Computed values

MnNi [P-6m2]
functional: AM05
remark: not the ground state; doubtful
D(E) averaged from about 0.2 eV below to about 0.2 eV above E$_{F}$: 1.509 states/eV per atom
mean magnitude of the group velocity on the Fermi surface: 2.662 10⁵ m/s

orthorhombic LuCu$_{6}$Al$_{6}$ [Immm], +1.6% biaxial strain in the (001) plane
functional: PBE
maximum first-shell Cu–neighbour separation r$_{max}$: 2.766 Å
strain perpendicular to the (001) plane: -0.828 %

orthorhombic Ta$_{10}$Ge$_{3}$Si$_{3}$ [Fmm2], +2% uniaxial strain along [100]
functional: PBE
D(E) averaged from about 0.4 eV below to about 0.4 eV above E$_{F}$: 0.387 states/eV per atom
energy difference ΔE with respect to the unstrained lattice: 5.386 meV per atom
uniaxial stress σ (positive in tension): 5.389 GPa

tetragonal KCdSb [P4/nmm], -0.75% uniaxial strain along [110]
functional: PBEsol
remark: without LO-TO splitting
highest Γ-point phonon frequency: 144 1/cm

orthorhombic MgFeO$_{2}$ [Pmmm], +1% biaxial strain in the (001) plane
functional: LDA
magnetic moment: 0.00 Bohr magnetons per atom

TiSe [P63/mmc], on the lattice of TiS
functional: PBEsol
D(E) averaged from about 0.2 eV below to about 0.2 eV above E$_{F}$: 0.480 states/eV per atom

rhombohedral Sc$_{3}$GaO$_{6}$ [R3], at 10 GPa
functional: r2SCAN+D3(BJ)-ATM
remark: doubtful
electron band mass: 1.01 m_e

trigonal PdCo$_{2}$Si$_{6}$ [P$\bar{3}$m1]
functional: PET-OMAD-S (machine-learned potential)
V/N: 13.5 Å³/atom

CdI2-type PtSe$_{2}$
functional: PBE+D3(BJ)
lattice parameter a: 3.772 Å
unit-cell parameter c: 4.817 Å
calculated density: 9.879 g/cm³
mean NN distance: 2.526 Å
expt.: a = 3.724, c = 5.062 Å (trigonal, C6), density = 9.53 g/cm³

ThCr2Si2 [I4/mmm], +3% biaxial strain in the (001) plane, other dimensions held
functional: PBEsol
theoretical energy gap: 0.00 eV

orthorhombic CaCoHg [Pmc2$_{1}$]
functional: PBE
magnetic moment: 0.00 Bohr magnetons per atom

cubic PdSi [F$\bar{4}$3m], at 12 GPa
functional: MACE-MPA-0 (machine-learned potential)
V/N: 18.2 Å³/atom
expt.: PdSi (Pnma) at ambient pressure: volume = 14.65 Å³/atom (diffraction)

tetragonal Ba$_{3}$Ru$_{2}$O$_{7}$ [I4/mmm], +1% uniaxial strain along [001]
functional: PBEsol
avg. transverse strain ε$_{T}$: -0.323 %

cubic Sr$_{2}$CuWO$_{6}$ [Fm$\bar{3}$m]
functional: HSEsol
magnetic moment: 0.10 Bohr magnetons per atom

monoclinic YAl$_{3}$O$_{6}$ [Pm]
functional: MACE-MPA-0 (machine-learned potential)
V/N: 11.3 Å³/atom

orthorhombic Zr$_{3}$TiO$_{8}$ [Amm2]
functional: rigid-ion Morse (force field)
remark: doubtful
V/N: 10.8 Å³/atom

hexagonal GaBNP [P$\bar{6}$m2], -0.5% biaxial strain in the (0001) plane
functional: PET-OMat-S+D3(BJ) (machine-learned potential)
energy difference ΔE with respect to the unstrained lattice: 1.399 meV per atom
avg. in-plane stress (+ = tension): -2.887 GPa

rhombohedral BaFe$_{2}$HfO$_{6}$ [R3], -2% biaxial strain in the (10-10) plane
functional: SevenNet-l3i5 (machine-learned potential)
energy difference ΔE with respect to the unstrained lattice: 6.515 meV per atom
avg. in-plane stress (+ = tension): -4.256 GPa

La2Ru3Fe3Si4 [P2/m]
functional: MACE-MPA-0 (machine-learned potential)
bulk modulus K: 131 GPa

A-type Y$_{2}$O$_{3}$ [P$\bar{3}$m1]
functional: HSE06@PBE
theoretical energy gap: 5.96 eV
expt.: Y2O3 (Ia-3): band gap = 5.6 eV (approximate value)

hexagonal CrP [P6$_{3}$/mmc], started as NiAs type
functional: PET-OMat-S (machine-learned potential)
bulk modulus K: 181 GPa

CdZn3SeTe3 [P3m1]
functional: r2SCAN
lowest optical phonon frequency at Γ (imaginary shown as negative): 28.95 1/cm

trigonal Zr$_{3}$Mn$_{8}$Si [P3m1], no spin
functional: PBEsol
D(E) averaged from about 0.4 eV below to about 0.4 eV above E$_{F}$: 1.224 states/eV per atom
ΔE vs. FM start: 0.39 meV per Mn atom

orthorhombic TaRuIrCo [Pmmm]
functional: WC
D(E) averaged from about 0.2 eV below to about 0.2 eV above E$_{F}$: 0.900 states/eV per atom
mean magnitude of the group velocity on the Fermi surface: 3.781 10⁵ m/s